First-principles data

Within r2SCAN+U, manganese(I) fluoride (I4/mmm, No. 139) is found to have a mean atomic volume of 17.6 Å3/atom.

SnZr₂Se₆ (P3̄1m, No. 162) was studied in r2SCAN+rVV10, where its mean atomic volume equals 26.2 Å3/atom.

orthorhombic bismuth(III) fluoride was studied in r2SCAN, where its mean atomic volume equals 13.9 Å3/atom. As measured, BiF3 (Fm-3m) has a volume of 12.10 Å³/atom (295 K, diffraction).

NbLi₂KO₄ (Ama2, No. 40) was studied in r2SCAN, where its mean atomic volume equals 14.2 Å3/atom.